Calculated properties

1. cubic PoO₂ (space group Fm3̄m): hybrid DFT (HSE06) calculated band gap 2.58 eV
2. monoclinic HfSe₂S (space group P2₁/m): hybrid DFT (HSE06) calculated band gap 1.14 eV
3. triclinic Y₈TcSi₇O₂₈ (space group P1): PBE0 calculated band gap 3.30 eV
4. tetragonal Al₃₂Si₁₆Te₁₅Se (space group P4̄): HSEsol calculated band gap 1.49 eV
5. MgZn2Te3 (space group Imm2): hybrid DFT (HSE06) calculated band gap 2.50 eV
6. cubic GaAl₃₁N₃₂ (space group P4̄3m): hybrid DFT (HSE06) calculated band gap 4.55 eV
7. triclinic Ag₂ZnGeTe₂Se₂ (space group P1): r2SCAN+rVV10 calculated band gap 0.55 eV
8. Ba12Ru3MoO28 (space group P1): hybrid DFT (HSE06) calculated band gap 0.49 eV
9. orthorhombic Ca₂In₂O₅ (space group Pnma): QSGW calculated band gap 4.55 eV
10. B20 RuSi: r2SCANh calculated band gap 0.73 eV [observed: band gap = 0.31 eV (activated resistivity)]
11. rhombohedral RbUCl₆ (space group R3̄): hybrid DFT (HSE06) calculated band gap 3.73 eV
12. monoclinic Tl₂HfO₃ (space group P2₁/m): DFT (r2SCAN) calculated band gap 2.38 eV
13. orthorhombic CsSbTeO₆ (space group Imma): hybrid DFT (HSE06) calculated band gap 2.70 eV
14. orthorhombic K₂AsP₂ (space group Fddd): hybrid DFT (HSE06) calculated band gap 1.48 eV
15. Cu2ZnSiTe2Se2 (space group C2): hybrid DFT (HSE06) calculated band gap 1.36 eV
16. In2V2O7 (space group C2/m): hybrid DFT (HSE06) calculated band gap 1.29 eV
17. Ca7FeRu16O48 (space group P-31m): hybrid DFT (HSE06) calculated band gap 0.97 eV
18. monoclinic Ca₄Al₂Si₂O₁₁ (space group C2): PBE0 calculated band gap 7.35 eV
19. Pr4Ni3Zn (space group Pmm2): DFT (r2SCAN) (remark: 4f levels left out) calculated band gap 0.00 eV
20. monoclinic Nb₁₁Al₄ (space group P2/m): DFT (r2SCAN) calculated band gap 0.00 eV
21. hexagonal BaGa(BO₃)F₂ (space group P6₃/m): hybrid DFT (HSE06) calculated band gap 7.17 eV
22. TaPdPt2 (space group Pmmn): DFT (r2SCAN) calculated band gap 0.00 eV
23. Y2(CN2)3 (space group C2/m): DD-RSH-CAM with spin-orbit coupling calculated band gap 4.54 eV
24. CuCdInSe3 (space group I-42d): hybrid DFT (HSE06) calculated band gap 0.92 eV
25. Be5Te3Se2 (space group I-4m2): hybrid DFT (HSE06) calculated band gap 2.63 eV
26. rhombohedral BaPb(BO₃)₂ (space group R3̄): r2SCAN+rVV10 calculated band gap 2.58 eV
27. orthorhombic PbZrO₃ (space group Amm2): DD-r2SCANH with spin-orbit coupling calculated band gap 3.95 eV
28. triclinic CrV₁₅Si₈O₅₆ (space group P1): hybrid DFT (HSE06) calculated band gap 2.40 eV
29. monoclinic Bi₂In₄S₉ (space group P2₁/m): HSE06+D3 calculated band gap 2.53 eV
30. monoclinic KCrUO₆(NO₃) (space group P2₁/c): hybrid DFT (HSE06) calculated band gap 3.93 eV
31. Hg2CdSe2S (space group P3m1): hybrid DFT (HSE06) calculated band gap 0.35 eV
32. CsRb7Na16Sb8Se32 (space group I-42m): HSEsol calculated band gap 2.57 eV